Calculated properties

According to GGA-PBEsol, ordered ZnS₀.₂₅Te₀.₇₅ (P3m1) (remark: without LO-TO splitting) has a highest-frequency Γ mode without LO–TO splitting of 304 cm^-1. According to r²SCAN, CoNi₇ (Fm-3m) (in the unit cell of CoIr₇) (remark: without LO-TO splitting) has a highest-frequency Γ mode without LO–TO splitting of 153 cm^-1. According to GGA-PBEsol, Ag₂CdVTe₄ (I-42m) (-1.5% strain along the [001] axis, no transverse cell relaxation) (remark: without LO-TO splitting) has a highest-frequency Γ mode without LO–TO splitting of 278 cm^-1. According to r²SCAN, Sn₂C (I-4m2) (remark: without LO-TO splitting) has a highest-frequency Γ mode without LO–TO splitting of 648 cm^-1. According to GGA-PBEsol, ordered In₀.₈₇₅Al₀.₁₂₅P (R3m) (remark: without LO-TO splitting) has a highest-frequency Γ mode without LO–TO splitting of 433 cm^-1. According to r²SCAN, Nb₅Hf (C2/m) (under uniaxial strain of -1.5% in the [100] direction) (remark: without LO-TO splitting) has a highest-frequency Γ mode without LO–TO splitting of 197 cm^-1. According to r²SCAN, SrHg₂Ga₂ (I4/mmm) (remark: without LO-TO splitting) has a highest-frequency Γ mode without LO–TO splitting of 138 cm^-1. According to PET-MAD-S 1.6 (machine-learned potential), NaSbTe2 (R3m) (remark: without LO-TO splitting) has a highest-frequency Γ mode without LO–TO splitting of 163 cm^-1. According to r²SCAN, LaRhGa3 (I4mm) (remark: without LO-TO splitting) has a highest-frequency Γ mode without LO–TO splitting of 231 cm^-1. At the r²SCAN level, Li₂MgCdBiSb (Pmm2) (under +3.6% shear between [001] and [100]) (remark: without LO-TO splitting) shows a highest-frequency Γ mode without LO–TO splitting of 313 cm^-1. According to r2SCAN+D3(BJ), HfSn₂Se₆ (R-3) (remark: without LO-TO splitting) has a highest-frequency Γ mode without LO–TO splitting of 240 cm^-1. At the MACE-MPA-0 (machine-learned potential) level, NaIrSSe (R3m) (remark: without LO-TO splitting) shows a highest-frequency Γ mode without LO–TO splitting of 317 cm^-1. According to GGA-PBEsol, ordered Ge₀.₂₅Si₀.₇₅ (P-4m2) (remark: without LO-TO splitting) has a highest-frequency Γ mode without LO–TO splitting of 487 cm^-1. In experiments on Ge0.25Si0.75 (diamond-type random alloy, Fd-3m), the highest zone-centre phonon is 502 cm⁻¹ (film, 300 K, Raman scattering). At the PET-OMat-S (machine-learned potential) level, PdNiSn₄ (P4/mmm) (at 2 GPa) (remark: without LO-TO splitting) shows a highest-frequency Γ mode without LO–TO splitting of 165 cm^-1. At the GGA-PBEsol level, ZnInGaGeN4 (Pm) (remark: without LO-TO splitting) shows a highest-frequency Γ mode without LO–TO splitting of 722 cm^-1. According to GGA-PBEsol, RhNi₂Zn₃ (P4/mmm) (remark: without LO-TO splitting) has a highest-frequency Γ mode without LO–TO splitting of 246 cm^-1.